## Nb₂VN₃ [C2/m, monoclinic]
PBEsol results
volume: 9.9 Å³/atom

## Sn₂Ge₂SeTe₃ [Cm, monoclinic]
PET-MAD-S 1.6 (machine-learned potential) results
volume: 29.5 Å³/atom

## SrZrN₂ [R3̄m, rhombohedral]
PET-MAD-S 1.6 (machine-learned potential) results
volume: 14.5 Å³/atom

## orthorhombic perovskite CdSnO₃
PBEsol results
volume: 12.1 Å³/atom

## VSnS₄ [P3̄m1, trigonal]
PBE+D3(BJ) results
volume: 19.6 Å³/atom

## NbMoAl4 [F222]
PBE results
volume: 16.1 Å³/atom

## Cd₃SnS₂Te₂ [P4/mmm, tetragonal], at p = 1 GPa
PET-OMat-S (machine-learned potential) results
volume: 25.7 Å³/atom

## CdSiN2 [R3m], at 16 GPa
PBE results
volume: 11.4 Å³/atom

## SiGe₅P₈ [Pm, monoclinic]
PET-OMat-S (machine-learned potential) results
volume: 23.3 Å³/atom

## B1 NaI
revPBE+D3(BJ) results
volume: 32.3 Å³/atom
expt.: volume 33.90 Å³/atom (diffraction)

## TaCrC₂ [P6̄m2, hexagonal], at p = 5 GPa
PBE results
volume: 11.5 Å³/atom

## Ga₂Sb₃N₄As [Imm2, orthorhombic]
PBEsol results
volume: 16.8 Å³/atom